{"formula": "HfZrO₄(110) surface", "sg": "I4₁/a, No. 88", "case": "7.1-Å-thick slab", "xc": "PBE0@PBE", "calculated smallest direct gap [eV]": 6.374}
{"formula": "In₂GaAl₂As₅", "sg": "R3m, No. 160", "xc": "PBEsol", "calculated smallest direct gap [eV]": 0.223}
{"formula": "Al₂CTe(112̄0) surface", "sg": "R3m, No. 160", "case": "5.4-Å-thick slab", "xc": "LDA", "remark": "doubtful: the gap is so narrow that the bands may be crossed or inverted", "calculated smallest direct gap [eV]": 0.116}
{"formula": "ZnO", "sg": "P42/mnm", "xc": "GLLB-SC", "calculated smallest direct gap [eV]": 2.403, "experiment": "ZnO (wurtzite, P63mc): band gap = 3.2 eV"}
{"formula": "Rb₂CaH₄(001) surface", "sg": "I4/mmm, No. 139", "case": "21.9-Å-thick slab", "xc": "PBEsol", "calculated smallest direct gap [eV]": 2.984}
{"formula": "LiAlF₄", "sg": "P4̄3m, No. 215", "xc": "HSE06@PBE", "calculated smallest direct gap [eV]": 9.634}
{"formula": "SnBiSbTe4", "sg": "R3m", "case": "sheet, 2 layers", "xc": "r2SCAN+rVV10", "calculated smallest direct gap [eV]": 0.575}
{"formula": "SrCaGe(001) surface", "sg": "Pnma, No. 62", "case": "9.2-Å-thick slab", "xc": "PBEsol+D3(BJ)", "calculated smallest direct gap [eV]": 0.368}
{"formula": "Ge₂Sb₂Te₅(010) surface", "sg": "Cm, No. 8", "case": "12.0-Å-thick slab", "xc": "SCAN", "calculated smallest direct gap [eV]": 0.547, "experiment": "bulk Ge2Sb2Te5 (alloy, P-3m1): optical gap = 0.5 eV (optical absorption edge)"}
{"formula": "alpha-MgH₂(001) surface", "sg": "P4₂/mnm, No. 136", "case": "9.0-Å-thick slab", "xc": "HSE06", "calculated smallest direct gap [eV]": 5.073}
{"formula": "wurtzite GaP", "sg": "P63mc", "case": "(11-20) surface, 5.7 Å film", "xc": "HSE06@PBE", "calculated smallest direct gap [eV]": 2.226, "experiment": "GaP (P63mc): band gap = 2.19 eV (nanostructure, film, 10 K, photoluminescence excitation)"}
{"formula": "Cs₂SnBr₂I₄(110) surface", "sg": "Imm2, No. 44", "case": "6.9-Å-thick slab", "xc": "HSE06@PBE", "calculated smallest direct gap [eV]": 1.685, "experiment": "Cs2SnBr2I4 (alloy, Fm-3m): band gap = 1.4 eV (film, from diffuse reflectance spectra)"}